Simulation summary

MgGe<sub>2</sub>SnO<sub>5</sub> in P3m1 was studied in rev-vdW-DF2, where its formation energy per atom equals -1.52 eV/atom.
Within GGA-PBEsol, zircon-type ZrSiO<sub>4</sub> is found to have a unit cell dimension a of 6.617 angstrom, a c-axis lattice parameter of 5.979 angstrom, a volumetric mass density of 4.651 g/cm3 and a mean nearest-neighbour (NN) spacing of 1.714 angstrom. Experimentally, it has a = 6.59, c = 5.99 Å (zircon) and a density of 4.5 g/cm³ (zircon, approximate theoretical density).
Within GGA-PBEsol, Mg4Ga2O7 in P63/mmc (at 4 GPa) is found to have an effective mass of electrons of 0.30 mₑ.
GeSb2S4 in R-3m (+0.5% biaxial strain in the (0001) plane) was studied in LDA (remark: doubtful: it relaxed to a cell whose proportions differ from the given one's by over 8%), where its density of states within about 0.2 eV of the Fermi energy equals 0.397 states/eV per atom, its E<sub>strain</sub> equals 0.440 meV per atom and its mean biaxial stress (tension positive) equals 0.602 GPa.
Within GGA-PBEsol, Heusler TiCo2Sn in Fm-3m (at 3 GPa) is found to have a mean carrier speed at the Fermi energy of 2.951 10⁵ m/s and a maximum spin magnetic moment on a single atom of 1.014 Bohr magnetons. Experimentally, TiCo2Sn (Fm-3m) at ambient pressure has an ordered moment of 1.03 μB (for Co, Moment per Co).
GdCo6Ge6 in Cmcm was studied in PBE+U, where its magnetic moment equals 0.56 μB per atom.
ordered Mg<sub>0.4</sub>Zn<sub>0.6</sub>O in Imm2 (-2.25% (001) biaxial strain) was studied in r²SCAN+D3(BJ), where its theoretical lowest direct band-gap energy E<sub>dir</sub> equals 2.089 eV. Measurements on Mg0.4Zn0.6O (alloy, wurtzite, P63mc) find an optical gap of 4.35 eV (film, 298 K, direct-gap plot, excitonic edge, barrier layer, optical transmittance).
TaZn2 in Fd-3m (+1% uniaxial strain along [111], other dimensions held) was studied in GGA-PBE, where its mean nearest-neighbour (NN) spacing equals 2.657 angstrom, its minimum distance from Zn to its nearest neighbors equals 2.510 angstrom and its largest Zn–ligand distance in the first coordination shell equals 2.526 angstrom.
Within r²SCAN, ordered Hf<sub>0.75</sub>Ti<sub>0.25</sub>O<sub>2</sub> in P-43m is found to have a unit cell dimension a of 5.048 angstrom, a volumetric mass density of 9.182 g/cm3 and a mean nearest-neighbour (NN) spacing of 1.994 angstrom.
Ba<sub>2</sub>FeNbO<sub>6</sub> (BFN) in P4/mmm (-1% (001) biaxial strain) was studied in GGA-PBEsol, where its unit cell dimension a equals 3.954 angstrom, its c-axis lattice parameter equals 8.348 angstrom, its volumetric mass density equals 6.609 g/cm3, its mean nearest-neighbour (NN) spacing equals 2.130 angstrom, its minimum distance from Nb to its nearest neighbors equals 1.969 angstrom and its largest Nb–ligand distance in the first coordination shell equals 1.977 angstrom.
Within GLLB-SC, Ba3MgNb2O9 in P-3m1 (at 5 GPa) is found to have a harmonic mean of the directional hole effective masses of 1.492 mₑ.
Within GGA-PBEsol, α-chromic oxide (uniaxially strained by +1.5% along [11-20]) (remark: doubtful: the k-points may have missed a band edge, or a crossing of bands) is found to have an effective mass of electrons of 1.83 mₑ.
Within MACE-MPA-0 (machine-learned potential), MgCoTe<sub>2</sub> in P-4m2 (remark: not the ground state) is found to have a volume of 29.7 Å3/atom.
ordered AlTa<sub>0.5</sub>Nb<sub>0.5</sub>O<sub>4</sub> in Cm (+3.6% (001) biaxial strain) was studied in GGA-PBE, where its effective mass of electrons equals 1.70 mₑ.
WReSe<sub>3</sub>Te in P3m1 (external pressure of 6 GPa) was studied in r²SCAN+rVV10, where its density of states within about 0.2 eV of the Fermi energy equals 0.536 states/eV per atom.
ordered Mo<sub>0.5</sub>W<sub>0.5</sub>O<sub>3</sub> in P4/mmm (+0.5% (001) biaxial strain) was studied in LDA (remark: without LO-TO splitting), where its maximum zone-center phonon frequency (no LO-TO splitting) equals 1009 cm^-1.
Within GGA-PBE, KLaTi2O6 in Amm2 (+3.6% shear strain between [001] and [100]) (remark: doubtful) is found to have a harmonic mean of the directional hole effective masses of 1.293 mₑ.
ordered Si<sub>0.5</sub>Ge<sub>0.5</sub> in Cm (uniaxially strained by +3% along [100]) was studied in GFN1-xTB (tight binding), where its theoretical lowest direct band-gap energy E<sub>dir</sub> equals 0.286 eV.
Within HSE06@PBE, a sheet of CaAl2S4 is found to have a theoretical lowest direct band-gap energy E<sub>dir</sub> of 2.861 eV.
Within PET-OMat-S (machine-learned potential), ordered Mg<sub>0.5</sub>Zn<sub>0.5</sub>S<sub>0.5</sub>Se<sub>0.5</sub> in Pmm2 is found to have a volume of 23.4 Å3/atom.
Mn2FeNi9 in Cmmm (-2% biaxial strain in the (001) plane) was studied in GGA-PBEsol, where its magnetic moment equals 1.20 μB per atom.
Within WC, ordered ZnTe<sub>0.5</sub>Se<sub>0.5</sub> in P-4m2 (-0.5% (100) biaxial strain) is found to have a theoretical energy gap of 0.72 eV. Experiment gives unstrained ZnTe0.5Se0.5 (alloy, F-43m) a band gap of 2.3 eV.
Within MACE-MPA-0 (machine-learned potential), VCoNiSi<sub>6</sub> in I4mm is found to have a volume of 13.9 Å3/atom.
Within HSE, ordered MoS<sub>0.75</sub>Se<sub>0.75</sub>Te<sub>0.5</sub> in P3m1 is found to have a theoretical lowest direct band-gap energy E<sub>dir</sub> of 1.139 eV.
Within PBE+D3(BJ), ZrCl<sub>4</sub> (zirconium(IV) chloride) in P2/c is found to have a volume of 27.6 Å3/atom. As measured, it has a volume of 27.82 Å³/atom (diffraction).
KNbCl<sub>6</sub> (potassium hexachloroniobate(V)) in F-43m (+0.8% (001) biaxial strain) was studied in SevenNet-l3i5+D3(BJ) (machine-learned potential), where its E<sub>strain</sub> equals 0.137 meV per atom and its mean biaxial stress (tension positive) equals 0.086 GPa.
Within MACE-MPA-0 (machine-learned potential), CrNbN<sub>2</sub> in P4/mmm is found to have a formation energy per atom of -0.65 eV/atom.
Within GGA-PBEsol, Pb<sub>3</sub>FeN<sub>3</sub> in P6<sub>3</sub>/m is found to have a volumetric mass density of 9.306 g/cm3, a mean nearest-neighbour (NN) spacing of 2.071 angstrom, a unit cell dimension a of 7.579 angstrom, a c-axis lattice parameter of 5.161 angstrom and an average of the 6 shortest interatomic distances from the Pb site of 2.734 angstrom.
Within PET-OMat-S (machine-learned potential), PtFeNi2 in R3m is found to have an elastic stiffness constant C<sub>44</sub> of 71.40 GPa, a polycrystalline Poisson's ratio ν (Hill average) of 0.308, a longitudinal sound velocity v<sub>l</sub> (polycrystalline) of 5.036 km s⁻¹, a transverse acoustic velocity v<sub>T</sub> in polycrystalline form of 2.652 km s⁻¹ and a Debye temperature (elastic) of 379.8 K.
Within GGA-PBE, L12 PdFe<sub>3</sub> in Pm-3m is found to have a volume of 13.0 Å3/atom. As measured, it has a volume of 13.91 Å³/atom (diffraction).
Within r²SCAN, orthorhombic vanadia in Pmmn (-1.5% (100) biaxial strain) is found to have a unit cell dimension a of 3.583 angstrom, a lattice parameter b of 11.41 angstrom, a c-axis lattice parameter of 4.209 angstrom, a volumetric mass density of 3.509 g/cm3, a mean nearest-neighbour (NN) spacing of 1.698 angstrom and a minimum distance from O to its nearest neighbors of 1.590 angstrom. As measured, V2O5 (Pmmn) has a = 11.51, c = 4.37 Å (single crystal, on the paper's own axes). As measured, unstrained V2O5 (Pmmn) has a density of 3.357 g/cm³.
Within GGA-PBE, Fe<sub>3</sub>Pt<sub>2</sub>Ni<sub>5</sub> in C2/m is found to have a magnetic moment of 1.20 μB per atom.